- brookite TiO₂ [Pbca]: HSE06 hybrid DFT theoretical energy band gap 3.9 eV [lab value: band gap = 3.1 eV (brookite)]
- MgZn₅O₆(100) slab [C2], 9.7 Å film: DFT (PBEsol) theoretical energy band gap 1.5 eV
- antifluorite K₂S(111) slab, 8.3 Å film: HSE06@PBE theoretical energy band gap 3.0 eV
- Li₃Al₂GaO₆ [C2/m]: DFT (PBEsol) theoretical energy band gap 5.2 eV
- KScBr₄(010) slab [Cmmm], 15.9 Å film: HSE06 hybrid DFT theoretical energy band gap 3.6 eV
- CoSnCl₆ [R3]: rev-vdW-DF2 theoretical energy band gap 0.0 eV
- monoclinic KO₃Cl(010) slab, 14.0 Å film: HSE06@PBE theoretical energy band gap 6.8 eV [lab value: bulk KO3Cl (P21/m): band gap = 8.0 eV (reflection and photoemission yield spectra)]
- Ni₃AgZn₄(010) slab [Cmmm], 6.0 Å film: DFT (PBE) theoretical energy band gap 0.0 eV
- Ti2Mo5 [C2/m], (100) surface, 9.8 Å film: DFT (PBEsol) theoretical energy band gap 0.0 eV
- SnO₂(100) slab [I4̄], 10.0 Å film: HSE06@PBE theoretical energy band gap 3.4 eV [lab value: bulk SnO2 (tetragonal, P42/mnm): band gap = 3.6 eV]
- InSn(010) slab [C2/m], 5.1 Å film: DFT (PBE) theoretical energy band gap 0.0 eV [lab value: bulk InSn (phase not stated): band gap = 0 eV (a metal, no gap)]
- MoSTe [P-3m1], sheet, 3 layers: optB86b-vdW (remark: doubtful: the gap is so narrow that the bands may be crossed or inverted) theoretical energy band gap 0.1 eV
- CaCN₂ [C2/m]: r²SCAN0 theoretical energy band gap 5.8 eV
- Y₂O₃(0001) slab [R3̄c], 10.0 Å film: HSE06@PBE theoretical energy band gap 3.8 eV [lab value: bulk Y2O3 (Ia-3): band gap = 5.6 eV (approximate)]
- rock salt MgO(110) slab, 12.0 Å film: DFT (PBE) theoretical energy band gap 2.1 eV [lab value: bulk MgO (Fm-3m): band gap = 7.8 eV (direct)]
- ordered Ba₀.₂₅Ca₀.₇₅FCl [I4mm]: PBE0@PBE theoretical energy band gap 7.9 eV
- TiTa2 [P-3m1], (0001) surface, 14.1 Å film: vdW-DF2 theoretical energy band gap 0.0 eV
- Ti₁₂BCSi₄ [P6̄2m]: DFT-LDA theoretical energy band gap 0.0 eV
- ordered Ge₀.₅Si₀.₅O₂(100) slab [Pmn2₁], 8.4 Å film: HSE06@PBE theoretical energy band gap 3.0 eV
- HfSnO4 [P-421m], (100) surface, 4.8 Å film: DFT (PBEsol) theoretical energy band gap 2.2 eV
- GeSnO4 [P21/c], (001) surface, 5.1 Å film: HSE06@PBE theoretical energy band gap 2.6 eV
- beta-Ge₃N₄(0001) slab, 7.7 Å film: HSE06@PBE theoretical energy band gap 2.1 eV
- ScAg, (110) slab, about 7 Å thick, with Zn for the outermost Sc: DFT (PBEsol) theoretical energy band gap 0.0 eV
- LiGaS₂(112̄0) slab [P3m1], 3.8 Å film: PBE0@PBE theoretical energy band gap 5.1 eV [lab value: bulk LiGaS2 (Pna21): band gap = 4.15 eV]
- ZrHf5C5N [Cm]: DFT (PBEsol) theoretical energy band gap 0.0 eV
- ordered InTe₀.₅Se₀.₅ [Cm]: HSE06@PBE theoretical energy band gap 0.8 eV
- scheelite SrWO₄(001) slab [I4₁/a], 11.8 Å film: DFT (PBEsol) theoretical energy band gap 4.3 eV
- MnP-type NiSi [Pnma], (100) surface, 15.3 Å film: PBE+D2 theoretical energy band gap 0.0 eV [lab value: bulk NiSi (Pnma): band gap = 0 eV (a metal, no gap)]
- ordered GaP₀.₅Sb₀.₅, (112̄0) slab, about 8 Å thick ({110} on the underlying cubic axes), with Bi for the outermost Sb: HSE06 hybrid DFT theoretical energy band gap 1.4 eV
- AlNi [P4/mmm]: PW91 theoretical energy band gap 0.0 eV [lab value: AlNi (CsCl structure, Pm-3m): band gap = 0 eV (metallic, no gap)]
- ordered Sc₀.₅Al₀.₅N(112̄0) slab [P3m1], 10.0 Å film: HSE06 hybrid DFT theoretical energy band gap 3.2 eV
- ordered Al₀.₅Ga₀.₅BN₂ [Amm2]: HSE06@PBE theoretical energy band gap 4.5 eV